Computed values

[HSE06] tetragonal calcium titanium trioxide: theoretical energy band gap = 3.84 eV; vs experiment: CaTiO3 (perovskite): band gap = 3.5 eV (approximate value)
[HSE06] TlGaCl4 (thallium(I) tetrachlorogallate) (#88): theoretical energy band gap = 4.90 eV
[r2SCAN] CsCuMo2O8 (P-3m1): theoretical energy band gap = 1.24 eV
[r2SCAN] Sb2O3 (antimony sesquioxide) (#45): theoretical energy band gap = 2.53 eV; vs experiment: Sb2O3 (phase not stated): band gap = 4.2 eV
[HSE06] CuAgF5 (#2): theoretical energy band gap = 2.05 eV
[r2SCAN+U] CoCuBi4O8 (#2): theoretical energy band gap = 1.19 eV
[HSE06] CsPb2Br5 (P4/mbm): theoretical energy band gap = 3.83 eV; vs experiment: CsPb2Br5 (tetragonal layered, I4/mcm): optical gap = 3.4 eV (single crystal, UV-vis absorption)
[PBE] Al4La3B12 (#139): theoretical energy band gap = 0.00 eV
[r2SCAN+U] Al2CrF9 (P-3m1): theoretical energy band gap = 3.97 eV
[evGW0] HgNa4As2 (#166): theoretical energy band gap = 1.86 eV
[r2SCANh] BiAcBa2O6 (#225): theoretical energy band gap = 3.67 eV
[r2SCAN] GaLiTeO5 (#2): theoretical energy band gap = 3.19 eV
[HSE06] chalcopyrite magnesium germanium diphosphide: theoretical energy band gap = 2.08 eV; vs experiment: MgGeP2 (sphalerite, F-43m): band gap = 2.0 eV
[GW (G0W0 from r2SCAN)] Li2TiO3 (Fddd): theoretical energy band gap = 5.21 eV
[HSE06] HfNa2Se3 (#12): theoretical energy band gap = 2.43 eV
[DD-RSH-CAM with spin-orbit coupling] ThCaCs2O4 (#58): theoretical energy band gap = 5.33 eV